First-principles data

* rhombohedral NiAl2GeO6 (R3, #146): r²SCAN (remark: the magnetic order is undecided) max. atomic moment 1.64 Bohr magnetons, spontaneous magnetization 0.00 T, energy advantage of parallel spin alignment over the best alternative arrangement 0.0 meV per magnetic atom
* WReCo2B2 (Pmc21): r²SCAN ρ 14.21 g/cm^3, E_compound − E_competing phases 4 meV per atom, cohesion energy 6.53 eV per atom, density of states at the Fermi energy 0.50 per eV per atom
* cubic Laves phase GdCo2: r²SCAN computed E_g after H filling 0.00 eV
* monoclinic LiBi2FeS5 (P2/m, #10): r²SCAN volume 24.1 Å^3/atom
* rhombohedral cesium copper trichloride (R-3, #148): r2SCAN+rVV10 E_form -1.35 eV per atom
* tetragonal Eu2RuN2H2 (I4/mmm, #139): r²SCAN E_form -0.77 eV per atom
* monoclinic MnAs2O7 (C2, #5): r2SCAN+U magnetic moment per atom 0.00 μB/atom
* cubic K2NaRhH6 (Fm-3m, #225): r²SCAN decomposition energy per H2 released 1.39 eV per molecule, weight fraction released as H2 in the first step 2.88 %
* monoclinic SrCdSb2 (P21/m, #11): r2SCAN+rVV10 E_form -0.70 eV per atom
* cubic magnesium iodide (Fd-3m, #227): r2SCAN+rVV10 E_form -1.22 eV per atom [lab value: MgI2 (P-3m1): formation enthalpy -1.258 eV/atom (quoted from a thermochemical compilation)]
* tetragonal Mg2AlCr3Te8 (P-4m2, #115): r²SCAN magnetic moment per atom 0.65 μB/atom
* hexagonal copper(I) bromide (P63/mmc, #194): HSE06 computed minimum direct band gap 2.09 eV [lab value: CuBr (F-43m): band gap 2.94 eV (298 K)]
* orthorhombic Hf2NiN (Cmcm, #63): r²SCAN volume 13.9 Å^3/atom
* orthorhombic K2BeTiO4 (C2221, #20): r²SCAN computed minimum direct band gap 4.86 eV
* rhombohedral barium zirconium selenide (R-3, #148): r2SCAN+rVV10 E_form -1.87 eV per atom
* UGeO4 (I41/amd): r²SCAN magnetic moment per atom 0.00 μB/atom
* tetragonal Li4Ca3SnBi2 (I4mm, #107): r2SCAN+rVV10 volume 24.5 Å^3/atom
* tetragonal Be4BP (I41/amd, #141): r2SCAN+rVV10 volume 9.6 Å^3/atom
* tetragonal CsCr4O8 (I4/m, #87): r2SCAN+U magnetic moment per atom 0.69 μB/atom
* monoclinic Sc2GeF8 (Cc, #9): r2SCAN+rVV10 bulk modulus K 31 GPa
* monoclinic Ba2CeReO6 (C2/m, #12): r2SCAN+U E_form -2.96 eV per atom
* rhombohedral Tl3SbS3 (R3m, #160): HSEsol computed E_gap 0.95 eV [lab value: band gap 1.48 eV (direct)]
* triclinic Mn3F7 (P-1, #2): r2SCAN+U volume 12.6 Å^3/atom
* tetragonal FeCo4NiPt2 (P4/mmm, #123): r²SCAN magnetic moment per atom 1.56 μB/atom
* trigonal CeIrPtB (P3212, #153): PBE magnetic moment per atom 0.12 μB/atom
* Hf5Ti5Ni4Os6 (Pmm2): r²SCAN volume 15.5 Å^3/atom
* tetragonal PtCd4 (I4/m, #87): r²SCAN ρ 11.30 g/cm^3, cohesion energy 2.18 eV per atom, density of states at the Fermi energy 0.25 per eV per atom
* tetragonal CsAu2Bi (I41/amd, #141): r2SCAN+rVV10 E_form -0.13 eV per atom
* goethite (FeO(OH)) (Pnma): r2SCAN+rVV10 ρ 4.32 g/cm^3, E_compound − E_competing phases 0 meV per atom, cohesion energy 4.72 eV per atom [lab value: density 4.26 g/cm³ (α, goethite)]
* hexagonal YNi4Sn (P6/mmm, #191): r²SCAN magnetic moment per atom 0.10 μB/atom
* tetragonal K2NaMnH5 (I4/mcm, #140): r²SCAN magnetic moment per atom 0.00 μB/atom
* hexagonal NiPdGe (P-62m, #189): r²SCAN E_form -0.40 eV per atom